compound & space group & case & functional & cell volume per atom [Å³/atom] & measured \\
\hline
RbAlSiO4 & P6_3, no. 173 & +1.5% [11-20] uniaxial strain & PBE & 16 & - \\
stage-1 rubidium graphite & - & - & PBE & 14 & - \\
Fe4AlGaO8 & F-43m & - & PET-OMat-S (machine-learned potential) & 11 & - \\
SnWO5 & Pmn2_1, no. 31 & -1.5% equibiaxial strain in (010) & PET-OMat-S (machine-learned potential) & 14 & - \\
Ni2InSb & P2_1, no. 4 & - & LDA & 16 & - \\
Ce2NAs & P3m1, no. 156 & - & PBEsol & 25 & - \\
NbW6 & Fmmm, no. 69 & -2% [100] uniaxial strain & GFN1-xTB (tight binding) & 17 & - \\
indium niobate (InNbO4) & Cmmm, no. 65 & - & PBE & 13 & InNbO4 (P2/c): volume = 11.96 Å³/atom (diffraction) \\
BAlN2 & P-4m2, no. 115 & -1% equibiaxial strain in (001) & PET-OMAD-S (machine-learned potential) & 8 & - \\
AlNbC2 & R-3m, no. 166 & - & PBE & 11 & - \\
BaGeCl4 & P4/nmm & - & rev-vdW-DF2 & 27 & - \\
GeZrO4 & Cmmm, no. 65 & +1% [010] uniaxial strain & rigid-ion Morse (force field) & 11 & unstrained GeZrO4 (I41/a): volume = 10.41 Å³/atom (diffraction) \\